We ran PET-OMat-S (machine-learned potential) on Cr1 N5 Nb4 in I4/mmm (remark: not the ground state) and found that its single-crystal elastic constant C44 is 72.73 GPa, its Voigt-Reuss-Hill Poisson ratio ν$_{VRH}$ is 0.313, its isotropic aggregate V$_P$ is 7.532 km/s, its aggregate shear-wave velocity V$_S$ is 3.928 km/s and its elastic Debye temperature θ$_D$ is 593.9 K.
We ran PET-OMat-S (machine-learned potential) on Cr1 Mn1 O3 in R3 and found that its single-crystal elastic constant C44 is 83.17 GPa, its Voigt-Reuss-Hill Poisson ratio ν$_{VRH}$ is 0.302, its isotropic aggregate V$_P$ is 7.557 km/s, its aggregate shear-wave velocity V$_S$ is 4.027 km/s and its elastic Debye temperature θ$_D$ is 611.4 K.
When Co3 Ir1 Si4 in R3 is calculated with rVV10, the single-crystal elastic constant C44 is 90.19 GPa, the Voigt-Reuss-Hill Poisson ratio ν$_{VRH}$ is 0.314, the isotropic aggregate V$_P$ is 6.313 km/s, the aggregate shear-wave velocity V$_S$ is 3.289 km/s and the elastic Debye temperature θ$_D$ is 481.4 K.
When In1 La1 Pd1 in P$\bar{6}$2m is calculated with MACE-MPA-0 (machine-learned potential), the single-crystal elastic constant C44 is 38.20 GPa, the Voigt-Reuss-Hill Poisson ratio ν$_{VRH}$ is 0.314, the isotropic aggregate V$_P$ is 3.541 km/s, the aggregate shear-wave velocity V$_S$ is 1.844 km/s and the elastic Debye temperature θ$_D$ is 211.2 K. In experiments on it, the Debye temperature is 195 K (hexagonal ZrNiAl-type, ceramic, calorimetric, low-temperature specific heat).
We ran PET-OMat-S (machine-learned potential) on Li2 Mg4 Ni1 Pt1 in R$\bar{3}$m and found that its single-crystal elastic constant C44 is 27.40 GPa.
When rock-salt ZrN in Fm-3m is calculated with DFT (LDA), the single-crystal elastic constant C44 is 125.4 GPa, the Voigt-Reuss-Hill Poisson ratio ν$_{VRH}$ is 0.255, the isotropic aggregate V$_P$ is 8.198 km/s, the aggregate shear-wave velocity V$_S$ is 4.705 km/s and the elastic Debye temperature θ$_D$ is 687.6 K. As measured, ZrN (Fm-3m) has a C44 of 138 GPa (295 K, neutron scattering), a Poisson's ratio of 0.25 and a Debye temperature of 515 K (calorimetric, heat capacity).
We ran MACE-MPA-0 (machine-learned potential) on Hf1 Mg2 O6 Si1 in R3 (at the lattice parameters of Mg$_2$TiSiO$_6$) and found that its single-crystal elastic constant C44 is 90.79 GPa, its Voigt-Reuss-Hill Poisson ratio ν$_{VRH}$ is 0.273, its isotropic aggregate V$_P$ is 7.350 km/s, its aggregate shear-wave velocity V$_S$ is 4.109 km/s and its elastic Debye temperature θ$_D$ is 636.5 K.
We ran SevenNet-0 (machine-learned potential) on O8 Ru1 Ta3 in R$\bar{3}$ and found that its single-crystal elastic constant C44 is 69.96 GPa, its Voigt-Reuss-Hill Poisson ratio ν$_{VRH}$ is 0.363, its isotropic aggregate V$_P$ is 5.679 km/s, its aggregate shear-wave velocity V$_S$ is 2.631 km/s and its elastic Debye temperature θ$_D$ is 398.6 K.
When W in Im-3m is calculated with DFT-PBEsol, the single-crystal elastic constant C44 is 151.7 GPa, the melting point is 3532 K, the Voigt-Reuss-Hill Poisson ratio ν$_{VRH}$ is 0.291, the isotropic aggregate V$_P$ is 5.255 km/s, the aggregate shear-wave velocity V$_S$ is 2.851 km/s and the elastic Debye temperature θ$_D$ is 378.1 K. As measured, it has a C44 of 151.4 GPa (single crystal), a melting point of 3410 °C (α), a Poisson's ratio of 0.27 (polycrystal, 298 K, typical value, isotropic), a longitudinal speed of sound of 5.18 km/s (ultrasonic), a transverse speed of sound of 2870 m/s (bcc) and a Debye temperature of 400 K (bcc).
We ran SevenNet-l3i5 (machine-learned potential) on B3 In1 N4 in P3m1 and found that its single-crystal elastic constant C44 is 74.12 GPa.
When 2H-SiC in P63mc is calculated with GFN1-xTB (tight binding), the single-crystal elastic constant C44 is 107.4 GPa, the Voigt-Reuss-Hill Poisson ratio ν$_{VRH}$ is 0.231, the empirical Vickers hardness estimate is 20.07 GPa, the isotropic aggregate V$_P$ is 11.37 km/s, the aggregate shear-wave velocity V$_S$ is 6.721 km/s and the elastic Debye temperature θ$_D$ is 987.3 K. Experimentally, SiC (3C, F-43m) has a Debye temperature of 1200 K. Experimentally, SiC (phase not stated) has a Knoop hardness of 2400 kgf/mm² (polycrystal, approximate), a longitudinal speed of sound of 12.5 km/s (macroscopically isotropic) and a transverse speed of sound of 7.27 km/s (approximate). Experimentally, SiC (α, P63mc) has a Poisson's ratio of 0.142 (ceramic, 298 K, sintered).
When HgI2-type ZnCl$_2$ is calculated with SevenNet-0+D3(BJ) (machine-learned potential), the single-crystal elastic constant C44 is 8.51 GPa and the Voigt-Reuss-Hill Poisson ratio ν$_{VRH}$ is 0.286.
We ran SevenNet-0+D3(BJ) (machine-learned potential) on Mg2ZrSiO6 in R3 and found that its single-crystal elastic constant C44 is 77.72 GPa, its Voigt-Reuss-Hill Poisson ratio ν$_{VRH}$ is 0.260, its isotropic aggregate V$_P$ is 7.691 km/s, its aggregate shear-wave velocity V$_S$ is 4.379 km/s and its elastic Debye temperature θ$_D$ is 671.2 K.
When Al3 Mn3 Rh2 in P$\bar{6}$m2 is calculated with SevenNet-0 (machine-learned potential), the single-crystal elastic constant C44 is 30.05 GPa.
We ran PET-MAD-S 1.6 (machine-learned potential) on F4 Mg1 Rb2 in I4/mmm (at the lattice parameters of K$_2$MgF$_4$) and found that its single-crystal elastic constant C44 is 11.18 GPa and its Voigt-Reuss-Hill Poisson ratio ν$_{VRH}$ is 0.347.
We ran GFN1-xTB (tight binding) on Al2 As1 P1 in R3m and found that its single-crystal elastic constant C44 is 29.42 GPa, its Voigt-Reuss-Hill Poisson ratio ν$_{VRH}$ is 0.290, its empirical Vickers hardness estimate is 5.071 GPa, its isotropic aggregate V$_P$ is 6.056 km/s, its aggregate shear-wave velocity V$_S$ is 3.295 km/s and its elastic Debye temperature θ$_D$ is 393.8 K.